Simulation summary

PBEsol predicts that tetragonal Cs3Cu2Cl3IBr in I-4m2 has a conduction-band effective mass of 0.44 m₀.
HLE17 predicts that trigonal Ba3Fe2PbO9 in P-3m1 (remark: not the ground state) has a magnetic moment per atom of 0.54 μ_B/atom.
r2SCAN predicts that tetragonal Ru2PtNiAl4 in P4mm has a formation energy of -0.82 eV/atom.
LDA gives orthorhombic MnNF in Pmn21 (P = 4 GPa) a mean atomic volume of 9.1 Å3/atom.
SevenNet-0 (machine-learned potential) gives monoclinic NbW4Mo2 in Cm (biaxially strained by -1.5% in the (001) plane) an E(ε) − E(0) of 5.397 meV/atom and a direction-averaged in-plane stress σip (positive for tension) of -3.807 GPa.
optB86b-vdW predicts that cubic Ti6Ga2Se in Fm-3m (remark: doubtful: the gap is so narrow that the bands may be inverted) has a conduction-band effective mass of 1.11 m₀.
PET-OMat-S+D3(BJ) (machine-learned potential) gives rhombohedral ordered In0.6Al0.4P0.6As0.4 in R3m (-3.6% (0001) biaxial strain, out-of-plane dimension fixed) an E(ε) − E(0) of 34.63 meV/atom and a direction-averaged in-plane stress σip (positive for tension) of -6.775 GPa.
r2SCAN predicts that trigonal Ta2N in P-31m (uniaxial ε_[1-100] = +2.4%, ε⊥ = 0) has a D(E) averaged from about 0.2 eV below to about 0.2 eV above EF of 0.343 states/eV per atom and an axial stress under uniaxial loading (tensile positive) of 11.09 GPa.
PET-OMat-S (machine-learned potential) gives orthorhombic ordered Hf2Fe2AuRhAl0.5In1.5 in Fmm2 a mean atomic volume of 16.5 Å3/atom.
PBEsol predicts that rhombohedral Zr2Ti2CN3 in R3m (uniaxially strained by +2.4% along [0001]) has a mean atomic volume of 10.9 Å3/atom.
MACE-MPA-0 (machine-learned potential) gives rhombohedral Cr2SnC in R3m an elastic stiffness constant C44 of 11.42 GPa, a Poisson's ratio νH in the Hill approximation of 0.402, a longitudinal wave velocity of the polycrystalline aggregate of 4.270 km s⁻¹, a speed of sound (shear waves, polycrystal) of 1.730 km s⁻¹ and a Debye temperature from elastic constants of 248.1 K.
HSE06 predicts that tetragonal Ta3Cr2 in I4/mmm (remark: doubtful: it includes the strain energy of another functional's geometry) has a formation energy of 0.34 eV/atom.
r2SCAN+D3(BJ) predicts that monoclinic TaCoTe2 in P21/c has a mean atomic volume of 22.3 Å3/atom. When it is measured, the volume is 22.21 Å³/atom (298 K, diffraction).
r2SCAN gives hexagonal PuGa2 in P6/mmm (biaxially strained by +0.75% in the (11-20) plane) a D(E) averaged from about 0.2 eV below to about 0.2 eV above EF of 0.952 states/eV per atom, an average vF of 2.450 10⁵ m/s, a spin polarisation near the Fermi level of 46.03 %, a largest local magnetic moment (spin contribution) of 5.332 μB, an E(ε) − E(0) of 0.621 meV/atom and a direction-averaged in-plane stress σip (positive for tension) of 1.001 GPa.
PBEsol predicts that cubic NiMo in Pm-3m has a formation energy of 0.27 eV/atom.
MACE-MPA-0 (machine-learned potential) predicts that tetragonal MoPt2Cu in I4/mmm has a minimum optical phonon frequency ω_min at the Γ point (imaginary modes negative) of 112.3 cm-1.
rVV10 predicts that monoclinic ordered GaAsSe1.5Te1.5 in P2/m (with the lattice vectors of Ga2Sb2Se3Te3) has a bulk elastic modulus of 20 GPa.
SevenNet-l3i5 (machine-learned potential) gives tetragonal PdPb3P4 in I-42m an elastic stiffness constant C44 of 16.24 GPa, a Poisson's ratio νH in the Hill approximation of 0.421, a longitudinal wave velocity of the polycrystalline aggregate of 3.892 km s⁻¹, a speed of sound (shear waves, polycrystal) of 1.435 km s⁻¹ and a Debye temperature from elastic constants of 161.0 K.
r2SCAN gives tetragonal MnRu2Al3 in P4/mmm (remark: doubtful) a mean atomic volume of 13.6 Å3/atom.
MACE-MPA-0 (machine-learned potential) gives MgCdTe2 in P-4m2 a polycrystalline shear modulus in the Voigt-Reuss-Hill approximation of 11.96 GPa, a VRH Young's modulus of 32.01 GPa, an elastic stiffness constant C11 of 52.69 GPa, an elastic stiffness constant C12 of 17.87 GPa, an elastic stiffness constant C13 of 28.28 GPa and an elastic stiffness constant C33 of 42.84 GPa.
r2SCAN gives cubic Ag4SbBi in F-43m a D(E) averaged from about 0.2 eV below to about 0.2 eV above EF of 0.341 states/eV per atom.
r2SCAN gives cubic Zr2Mn6B in Fm-3m (up-up-down spin configuration) (remark: doubtful: it includes the strain energy of another functional's geometry) an energy difference ΔE with respect to the FM-initialised solution of 317.3 meV per Mn atom.
r2SCAN+D3(BJ)-ATM gives Zr6WPd in I4/mmm a calculated band gap of 0.00 eV.
r2SCAN gives CrRh2 in Cm a D(E) averaged from about 0.2 eV below to about 0.2 eV above EF of 1.049 states/eV per atom.